GaCoFe₃ (No. 166) | the RPA on formation and cohesion (on r²SCAN's orbitals) | RPA cohesive energy 4.03 eV atom⁻¹
Ti3Zn2 (I4/mmm) | the RPA on formation and cohesion (on r²SCAN's orbitals) | RPA cohesive energy 3.36 eV atom⁻¹
BaCa2Si3O9 (P-1) | the RPA on formation and cohesion (on r²SCAN's orbitals) | RPA cohesive energy 6.01 eV atom⁻¹ | formation energy in the random phase approximation -3.32 eV atom⁻¹
NaBS₂ (No. 167) | the RPA on formation and cohesion (on r²SCAN's orbitals) | RPA cohesive energy 3.96 eV atom⁻¹ | formation energy in the random phase approximation -0.95 eV atom⁻¹
Al₉Ca₅ (No. 166) | the RPA on formation and cohesion (on r²SCAN's orbitals) | RPA cohesive energy 2.93 eV atom⁻¹ | formation energy in the random phase approximation -0.31 eV atom⁻¹
ScGa7N8 (Cm) | the RPA on formation and cohesion (on r²SCAN's orbitals) | RPA cohesive energy 4.56 eV atom⁻¹ | formation energy in the random phase approximation -0.74 eV atom⁻¹
SrZr(BO3)2 (R-3) | the RPA on formation and cohesion (on r²SCAN's orbitals) | RPA cohesive energy 6.51 eV atom⁻¹
chalcopyrite NaPN₂ | the RPA on formation and cohesion (on r²SCAN's orbitals) | RPA cohesive energy 4.16 eV atom⁻¹ | formation energy in the random phase approximation -0.69 eV atom⁻¹
Ca(OH)2 (P21/c) | the RPA on formation and cohesion (on r²SCAN's orbitals) | RPA cohesive energy 4.22 eV atom⁻¹ | formation energy in the random phase approximation -1.99 eV atom⁻¹ [expt.: Ca(OH)2 (P-3m1): cohesive energy 2097.9 kJ/mol (298 K, standard enthalpy of atomisation), formation enthalpy -987 kJ/mol (298 K)]
Ni₆Sc₂B (No. 225) | the RPA on formation and cohesion (on r²SCAN's orbitals) | RPA cohesive energy 4.78 eV atom⁻¹ | formation energy in the random phase approximation -0.45 eV atom⁻¹
ZrNi2Al5 (I4/mmm) | the RPA on formation and cohesion (on r²SCAN's orbitals) | RPA cohesive energy 4.41 eV atom⁻¹
MgCa (No. 221) | the RPA on formation and cohesion (on r²SCAN's orbitals) | RPA cohesive energy 1.53 eV atom⁻¹ | formation energy in the random phase approximation -0.066 eV atom⁻¹
Bi₃Au₂ (No. 194) | the RPA on formation and cohesion (on r²SCAN's orbitals) | RPA cohesive energy 2.80 eV atom⁻¹ | formation energy in the random phase approximation 0.02 eV atom⁻¹
SrO₂ (No. 71) | the RPA on formation and cohesion (on r²SCAN's orbitals) | RPA cohesive energy 4.30 eV atom⁻¹ | formation energy in the random phase approximation -2.16 eV atom⁻¹ [expt.: SrO2 (I4/mmm): formation enthalpy -156.4 kcal/mol (single crystal, 298 K)]
Ca₇Na (No. 225) | the RPA on formation and cohesion (on r²SCAN's orbitals) | RPA cohesive energy 1.45 eV atom⁻¹ | formation energy in the random phase approximation 0.041 eV atom⁻¹
BaSr2MgSi2O8 (P-3m1) | the RPA on formation and cohesion (on r²SCAN's orbitals) | RPA cohesive energy 5.81 eV atom⁻¹ | formation energy in the random phase approximation -3.32 eV atom⁻¹
hawleyite (CdS) | the RPA on formation and cohesion (on r²SCAN's orbitals) | RPA cohesive energy 2.65 eV atom⁻¹ | formation energy in the random phase approximation -0.779 eV atom⁻¹ [expt.: formation enthalpy -147.6 kJ/mol (powder, 298 K, oxide melt drop solution calorimetry); CdS (P63mc): cohesive energy 2.84 eV per atom (heats of formation)]
ordered Zr₁.₅Ti₀.₅Cu (No. 99) | the RPA on formation and cohesion (on r²SCAN's orbitals) | RPA cohesive energy 4.94 eV atom⁻¹
InPt (No. 12) | the RPA on formation and cohesion (on r²SCAN's orbitals) | RPA cohesive energy 4.58 eV atom⁻¹
Fe3Ge (Pm-3m) | the RPA on formation and cohesion (on r²SCAN's orbitals) | RPA cohesive energy 4.17 eV atom⁻¹ | formation energy in the random phase approximation -0.039 eV atom⁻¹
Hf₆C₅O (No. 12) | the RPA on formation and cohesion (on r²SCAN's orbitals) | RPA cohesive energy 7.74 eV atom⁻¹ | formation energy in the random phase approximation -1.40 eV atom⁻¹
SbSiTe₃ (No. 148) | the RPA on formation and cohesion (on r²SCAN's orbitals) | RPA cohesive energy 2.90 eV atom⁻¹ | formation energy in the random phase approximation -0.13 eV atom⁻¹
Bi₂Po₃ (No. 166) | the RPA on formation and cohesion (on r²SCAN's orbitals) | RPA cohesive energy 2.55 eV atom⁻¹ | formation energy in the random phase approximation -0.191 eV atom⁻¹
Ruddlesden-Popper ZrBa₂O₄ (No. 139) | the RPA on formation and cohesion (on r²SCAN's orbitals) | RPA cohesive energy 6.16 eV atom⁻¹
Ga₂Ni (No. 139) | the RPA on formation and cohesion (on r²SCAN's orbitals) | RPA cohesive energy 3.56 eV atom⁻¹ | formation energy in the random phase approximation -0.323 eV atom⁻¹
Ca7Hf(BO3)6 (R-3) | the RPA on formation and cohesion (on r²SCAN's orbitals) | RPA cohesive energy 6.14 eV atom⁻¹ | formation energy in the random phase approximation -3.17 eV atom⁻¹
LiCl·H₂O (No. 63) | the RPA on formation and cohesion (on r²SCAN's orbitals) | RPA cohesive energy 3.41 eV atom⁻¹ | formation energy in the random phase approximation -1.47 eV atom⁻¹ [expt.: formation enthalpy -712.5 kJ/mol for LiH2ClO (powder, 298.15 K, National Bureau of Standards evaluation of thermochemical measurements)]
SrB₄O₇ (No. 31) | the RPA on formation and cohesion (on r²SCAN's orbitals) | RPA cohesive energy 6.30 eV atom⁻¹ | formation energy in the random phase approximation -2.88 eV atom⁻¹ [expt.: formation enthalpy -3332.6 kJ/mol (orthorhombic, 298 K)]
AlCuSc (No. 38) | the RPA on formation and cohesion (on r²SCAN's orbitals) | RPA cohesive energy 3.89 eV atom⁻¹ | formation energy in the random phase approximation -0.416 eV atom⁻¹
NbRh5 (Cmmm) | the RPA on formation and cohesion (on r²SCAN's orbitals) | RPA cohesive energy 6.22 eV atom⁻¹ | formation energy in the random phase approximation -0.35 eV atom⁻¹
Ga₂NiCo (No. 225) | the RPA on formation and cohesion (on r²SCAN's orbitals) | RPA cohesive energy 3.74 eV atom⁻¹
AlNiHf (No. 189) | the RPA on formation and cohesion (on r²SCAN's orbitals) | RPA cohesive energy 5.22 eV atom⁻¹ | formation energy in the random phase approximation -0.61 eV atom⁻¹